Calculated properties

[PET-OMAD-S (machine-learned potential)] hexagonal diamond Si (P63/mmc), +1.6% uniaxial strain along [0001]: volume = 20 Å³ per atom; vs experimental value: unstrained Si (Fd-3m): volume 20.02 Å³/atom (diffraction)
[rVV10] monoclinic W2Mo2Te5SSe2 (Cm, No. 8), +2.4% biaxial strain in the (100) plane: electron effective mass = 0.82 electron masses
[AM05] GaBN2 (P-4m2): bulk modulus = 261 GPa
[PBEsol] orthorhombic Cd2SeTe (Pmc21, No. 26): formation energy = -0.5 eV per atom
[PET-OMat-S (machine-learned potential)] monoclinic zinc tin trioxide (C2/m, No. 12), -0.8% biaxial strain in the (100) plane: volume = 13 Å³ per atom
[SevenNet-l3i5 (machine-learned potential)] cubic NBT (Fm-3m, No. 225): formation energy = -2.3 eV per atom
[LDA] hexagonal ZrMoS4 (P-6m2, No. 187): formation energy = -1.2 eV per atom
[PW91] trigonal CdZnSe2 (P3m1, No. 156): lowest optical phonon at the zone centre (negative if imaginary) = 35.42 cm⁻¹
[optB86b-vdW] orthorhombic CoNi2Si6 (Immm, No. 71): formation energy = -0.4 eV per atom
[r2SCAN] tetragonal TiVO4 (I-4m2, No. 119), started as Pmn21 (remark: doubtful: it includes the strain energy of another functional's geometry): formation energy = -3.0 eV per atom
[r2SCAN] trigonal AlInGa2O6 (P-3m1, No. 164) (remark: doubtful: it includes the strain energy of another functional's geometry): formation energy = -2.2 eV per atom
[PBE] defect chalcopyrite zinc indium selenide: volume = 28 Å³ per atom; vs experimental value: volume 26.60 Å³/atom (diffraction)
[PBE] orthorhombic PTaF8 (Cmmm, No. 65): hole mass (harmonic mean over directions) = 1.788 m_e
[WC] trigonal Hg3Zn3SeTe5 (P3m1, No. 156), +1% biaxial strain in the (0001) plane: theoretical smallest direct gap = 0.178 eV
[PBE+D3(BJ)] hexagonal TaMoSe4 (P-6m2, No. 187): volume = 21 Å³ per atom
[HSE06] orthorhombic zirconium orthogermanate (Cmmm, No. 65): theoretical smallest direct gap = 2.951 eV